Ca6AuMg (C2/m) by PET-OMAD-S (machine-learned potential) => K0 22 GPa
ordered Ge0.75Si0.25 (P-4m2) by PET-OMAD-S (machine-learned potential) => K0 70 GPa
cubic Laves phase Ni2Hf by PET-OMat-S (machine-learned potential) => K0 174 GPa
Sn8Ge7C (F-43m) by GGA-PBEsol => K0 49 GPa
Ga2BP3 (P3m1) by r²SCAN => K0 104 GPa
LiAg7 (Fm-3m) by GGA-PBE => K0 80 GPa
TiSiC2 (P3m1) by PET-MAD-S 1.6 (machine-learned potential) => K0 182 GPa
zinc lead sulfide ZnPbS2 (R-3m) by PET-OMat-S (machine-learned potential) => K0 63 GPa
ordered Ta0.5Nb0.5P (P-6) by PET-OMat-S (machine-learned potential) => K0 143 GPa
In4SeS3 (P-3m1), P-3m1 order with 17% unlike pairs by MACE-MPA-0+D3(BJ) (machine-learned potential) => K0 37 GPa
ruthenium iron telluride RuFeTe4 (P2/m) by r²SCAN => K0 105 GPa
Fe3Ag3Se4 (Cm) by PET-OMat-S (machine-learned potential) => K0 49 GPa
gallium aluminum phosphide Ga2AlP3 (I-4m2) by GFN1-xTB (tight binding) => K0 69 GPa
wurtzite GaAs by GFN1-xTB (tight binding) => K0 53 GPa [observed: GaAs (F-43m): bulk modulus = 75.4 GPa (single crystal, 298 K, from single-crystal elastic constants)]
LiO4I (I41/a) by GGA-PBE => K0 14 GPa
GaInNSb (Pmm2) by GGA-PBE => K0 66 GPa
BiIn2SbTe4 (C2/m) by PET-OMat-S (machine-learned potential) => K0 28 GPa
scandium gallium aluminum nitride ScGaAl4N6 (P3m1) by SevenNet-0 (machine-learned potential) => K0 185 GPa
cubic SnMg2 by PET-MAD-S 1.6+D3(BJ) (machine-learned potential) => K0 46 GPa [observed: bulk modulus = 41.3 GPa (Voigt average from measured stiffnesses)]
ordered Zn0.5Hg0.5Se0.5Te0.5 (Pmm2) by PET-OMat-S (machine-learned potential) => K0 42 GPa
RuCoAl2 intermetallic (Fm-3m) by PET-OMat-S (machine-learned potential) => K0 185 GPa
Na3Li3Bi2 (P3m1) by GGA-PBE => K0 19 GPa
ScYN2 (P4/mmm), on the lattice of ScInN2 by MACE-MPA-0 (machine-learned potential) => K0 233 GPa
FeCo intermetallic (Pm-3m), on the lattice of TiCo by r²SCAN => K0 88 GPa [observed: unstrained FeCo (Pm-3m): bulk modulus = 188 GPa (300 K)]
palladium platinum germanide PdPtGe (Amm2) by PET-MAD-S 1.6 (machine-learned potential) => K0 165 GPa
S (P3121) by PET-OMat-S (machine-learned potential) => K0 6 GPa [observed: S (orthorhombic, Fddd): bulk modulus = 7.7 GPa]
TaSiC2 (P63mc) by PET-OMAD-S (machine-learned potential) => K0 203 GPa
ordered InCl0.5Br0.5 (R-3m) by WC => K0 24 GPa
Hf5P5O2 (C2/m) by SevenNet-0 (machine-learned potential) (remark: doubtful: it relaxed to a cell whose proportions differ from the given one's by over 8%) => K0 147 GPa
Ni7Al2Sn2 intermetallic (P-6m2) by PET-OMat-S (machine-learned potential) => K0 144 GPa
Ag2GeO3 (Pmmn) by GGA-PBEsol => K0 103 GPa
HfIrSi2 (Pmma) by PET-OMat-S (machine-learned potential) => K0 154 GPa